Fe3Ni7 (C2/m), biaxially strained by +3% in the (001) plane
functional: HSE03
net magnetization: 1.6 μB per atom
experiment: unstrained Fe0.3Ni0.7 (alloy, Fm-3m): saturation moment per atom = 1.26 μB (magnetisation)

Fe2PdCo6 (C2/m)
functional: r2SCAN
net magnetization: 1.9 μB per atom

LiLa2RuO6 (P21/c), +2% uniaxial strain along [100], other dimensions held
functional: HSE06
net magnetization: 0.3 μB per atom

Mo3Co3Pt2 (Pmm2)
functional: r2SCAN
net magnetization: 0.7 μB per atom

TiCoNiAl (F-43m)
functional: PBEsol+SOC
remark: doubtful
net magnetization: 0.2 μB per atom

ZrAl3-type MnPd3
functional: PBEsol+SOC
remark: not the ground state
net magnetization: 1.1 μB per atom

Sc2NiAlO6 (R3)
functional: LDA+U
net magnetization: 0.3 μB per atom

Co2PtFe8 (C2/m)
functional: optPBE-vdW
net magnetization: 2.3 μB per atom

Sr2FePbO6 (I4/m)
functional: r2SCAN-L
remark: not the ground state
net magnetization: 0.3 μB per atom

MgLa3Ce3Sn (P-4m2)
functional: PBEsol
net magnetization: 0.3 μB per atom

Sr2ReRhO6 (R-3)
functional: PBEsol
net magnetization: 0.1 μB per atom

Hf2MnSe4 (C2/m)
functional: r2SCAN
net magnetization: 0.6 μB per atom

Mo3Co3Ni2 (Pmm2)
functional: AM05+SOC
net magnetization: 0.5 μB per atom

YUO4 (I41/amd)
functional: MS1
net magnetization: 0.2 μB per atom

MnFe2MgN (P4/mmm), biaxially strained by +1% in the (001) plane
functional: SOGGA
net magnetization: 0.8 μB per atom

Ni4P2O9 (Pnma)
functional: PBEsol+SOC
net magnetization: 0.5 μB per atom

Cr2VNb2N5 (P-1), P-1 order
functional: r2SCAN
net magnetization: 0.7 μB per atom

Mn2Pd3Au3 (Pmmm)
functional: HISS
net magnetization: 1.2 μB per atom

Fe2Pd6CuAg (Cm)
functional: rSCAN
net magnetization: 0.8 μB per atom

Mn3Co4Pt (P-4m2)
functional: MN15-L
remark: doubtful
net magnetization: 0.3 μB per atom

Fe5Ge2 (C2/m), FM
functional: vdW-DF-cx
net magnetization: 1.7 μB per atom

Rb2VBr5 (I4mm), uniaxial strain ε = -0.8% along [001]
functional: r2SCAN
net magnetization: 0.2 μB per atom

V2ZrS4Te2 (P-3m1)
functional: r2SCAN+rVV10
net magnetization: 0.3 μB per atom

Mn5ZnGa4 (P4/mmm), +2.4% biaxial strain in the (001) plane
functional: SOGGA11
net magnetization: 1.2 μB per atom

FeCo8 (I4/mmm), +1.6% uniaxial strain along [100]
functional: r2SCAN
net magnetization: 1.9 μB per atom

tetragonal perovskite SrRuO3 (I4/mcm), biaxially strained by -1.2% in the (100) plane
functional: vdW-DF-C09
net magnetization: 0.3 μB per atom
experiment: unstrained SrRuO3 (orthorhombic perovskite, Pnma): saturation moment per atom = 0.32 μB (single crystal, magnetization)

GdYIn2Al4 (P4/mmm)
functional: PBEsol
net magnetization: 0.9 μB per atom

Fe3C (R-3c), spins up-up-down
functional: LDA
net magnetization: 0.3 μB per atom
experiment: Fe3C (cementite, Pnma): saturation moment per atom = 1.2 μB (291 K, average per Fe atom at 18 C)

Ca2OsBiO6 (R-3), -3% biaxial strain in the (0001) plane
functional: optB88-vdW
net magnetization: 0.3 μB per atom

C4H16Cl4FeN2 (P21/c), at p = 2 GPa
functional: r2SCAN+rVV10
net magnetization: 0.1 μB per atom

cubic perovskite KUO3
functional: LDA
net magnetization: 0.2 μB per atom

LuMnOTe2 (C2/m)
functional: HSE06
net magnetization: 0.8 μB per atom